Simulation summary

According to DFT-r2SCAN, FeB-type HfSi [Pnma] has an a-axis length of 6.866 Å, a cell parameter along the b axis of 3.773 Å and a c-axis length of 5.225 Å. As measured, it has a = 6.889, b = 3.772, c = 5.223 Å (diffraction, on the paper's own axes). According to PET-OMat-S+D3(BJ) (machine-learned potential), a 2D slab of ordered SnSe₀.₇₅S₁.₂₅ [Cm, monoclinic] (1 layer) has a cleavage energy of 0.3 J m-2. According to DFT-PBE, PtZrSi (010) [Pnma, orthorhombic] (3.9 Å film) has a WF of 4.3 eV. According to DFT-r2SCAN, Al₆GaAs₅Sb₂ [Cm, monoclinic] has an a-axis length of 7.127 Å, a cell parameter along the b axis of 4.115 Å and a c-axis length of 23.69 Å. According to DFT-PBEsol, the (100) surface of LiCoAs [P4/nmm] (9.4 Å film) (remark: doubtful: it includes the strain energy of another functional's geometry) has a surface energy γ of 1.2 J m-2. At the MACE-MPA-0 (machine-learned potential) level, CeLaO₂Te [I4mm, tetragonal] shows a C44 of 30.25 GPa. According to DFT-PBEsol, InAl₃Sc₂N₆ [Cm, monoclinic] (remark: doubtful: it includes the strain energy of another functional's geometry) has an energy relative to the composition-weighted average of Sc₅InN₆ and Al₅InN₆ in their C2/m forms of 82.67 meV/atom. According to DFT-PBEsol, a neutral silicon vacancy defect (site 1 of 10) in Ge₂Si₅ [P1, triclinic] (28-atom cell) has a calculated HOMO-LUMO energy gap ΔE_HL of 0.000 eV. According to optB88-vdW, a neutral W vacancy (next to 6 Ge and 4 Si) in W4Ge3Si5 [Amm2] (24-atom cell) has a DOS within ~0.4 eV of E_F of 0.239 states/eV per atom. At the MS2 level, BiMn (112̄0) [P6₃/mmc, hexagonal] (8.4 Å film) (remark: doubtful: it includes the strain energy of another functional's geometry) shows a surface energy γ of 0.9 J m-2. At the DFT-PBEsol level, ordered Al₀.₅Ga₀.₅P₀.₇₅As₀.₂₅ [Amm2, orthorhombic] shows an electron band mass of 0.38 m_0. According to DFT-PBE, Fe₂GdSb₂ (101) [I4/mmm, tetragonal] (7.5 Å film) has a net magnetic moment μ of 2.4 μ_B/atom. According to WC, TaWMo2Ge4Si4 [Imm2] has a DOS within ~0.4 eV of E_F of 0.298 states/eV per atom. At the DFT-PBEsol level, TiSi (100) [Cmmm, orthorhombic] (9.0 Å film) shows a mean nearest-neighbour distance of 2.618 Å, a film thickness t from the outermost nuclear positions of 7.314 Å and a shortest interatomic distance d_min of 2.589 Å. According to DFT-r2SCAN, a neutral germanium-on-tin antisite defect in ordered Sn₀.₅Ge₀.₅O₂ [Pnc2, orthorhombic] (24-atom cell) has a calculated maximum gap around the Fermi energy of 1.781 eV and a calculated HOMO-LUMO energy gap ΔE_HL of 1.781 eV. According to DFT-PBE, a neutral Al-on-Mo antisite (next to 12 Al) in Mo2CuAl5 [P4/mmm] (32-atom cell) has a DOS within ~0.4 eV of E_F of 0.296 states/eV per atom. At the DFT-PBE level, a substitutional carbon impurity at the nitrogen site (site 2 of 2) in NbTaN [P31m, trigonal] (1 in 9) shows an a-axis length of 5.328 Å, a c-axis length of 4.966 Å, an average bond length at the dopant site (6 nearest neighbors) of 2.167 Å and a change in cell volume per atom of 0.383 %. According to DFT (LDA), zinc-blende SiGe [F-43m] has a volume per atom of 21 Å^3/atom. According to PET-MAD-S 1.6 (machine-learned potential), ordered In₀.₇₅Al₀.₂₅N [Pm, monoclinic] has a volume per atom of 14 Å^3/atom. At the rev-vdW-DF2 level, a substitutional hafnium impurity at the yttrium site in C14 Os₂Y [P6₃/mmc, hexagonal] (1 in 12) shows a DOS within ~0.4 eV of E_F of 0.914 states/eV per atom. According to DFT-r2SCAN, Al₂O₃ (010) [Pnnm, orthorhombic] (9.7 Å film) has a conduction band minimum below the vacuum level of 4.1 eV. When Al2O3 (amorphous) is measured, the electron affinity is 3 eV. According to DFT-PBEsol, PtIrSi₂ [Pmc2₁, orthorhombic] has an a-axis length of 3.544 Å, a cell parameter along the b axis of 6.029 Å, a c-axis length of 5.440 Å, a density ρ of 12.67 g/cc, a mean nearest-neighbour distance of 2.408 Å and a shortest interatomic distance d_min of 2.397 Å. At the DFT-PBEsol level, the (001) surface of WMo2 [Cmcm] (4.4 Å film) shows a WF of 4.6 eV. According to PBE+D3(BJ), a 2D slab of HfTaSe₄ [P2/m, monoclinic] (1 layer) has a DOS within ~0.2 eV of E_F of 0.358 states/eV per atom. At the PW91 level, a substitutional tungsten impurity at the titanium site in TiCrCN [R3m, rhombohedral] (under +2% of biaxial strain in the (0001) plane, 25% W) (remark: not the ground state) shows a total spin magnetic moment of the cell of 7.662 μ_B and a highest spin magnetic moment among all atomic sites of 1.959 μ_B. According to BLYP+D3(BJ), ordered Sn₀.₂₅Ge₀.₅Si₀.₂₅O₂ [Imm2, orthorhombic] has a calculated maximum gap around the Fermi energy of 1.674 eV and a calculated HOMO-LUMO energy gap ΔE_HL of 1.674 eV. According to RPBE, AgCo (112̄0) [P6̄m2, hexagonal] (5.4 Å film) has a WF of 4.1 eV. According to EAM (force field), ordered W₀.₇₅Mo₀.₂₅ (0001) [R3̄m, rhombohedral] (5.5 Å film) has a surface energy γ of 3.2 J m-2. According to r2SCAN+rVV10, a neutral strontium vacancy defect in cubic TiSrO₃ [Pm3̄m, cubic] (40-atom cell) has a calculated maximum gap around the Fermi energy of 2.358 eV and a calculated HOMO-LUMO energy gap ΔE_HL of 0.000 eV. Measurements on undoped TiSrO3 (Pm-3m) find a band gap of 3.2 eV (bulk). At the DFT-PBE level, Ni substituting for Ir in IrCuAl4 [I422] (1 in 4) shows an a-axis length of 6.052 Å, a c-axis length of 4.969 Å, an average bond length at the dopant site (10 nearest neighbors) of 2.525 Å and a change in cell volume per atom of -1.571 %. At the r2SCAN+rVV10 level, Hf2SSe2Te [P3m1] (remark: doubtful) shows a DOS within ~0.4 eV of E_F of 0.119 states/eV per atom. At the DFT-r2SCAN level, a substitutional gallium impurity at the silicon site (site 2 of 4) in PdTiZr₂Si₄ [Pm, monoclinic] (25% Ga) shows a DOS within ~0.4 eV of E_F of 0.522 states/eV per atom.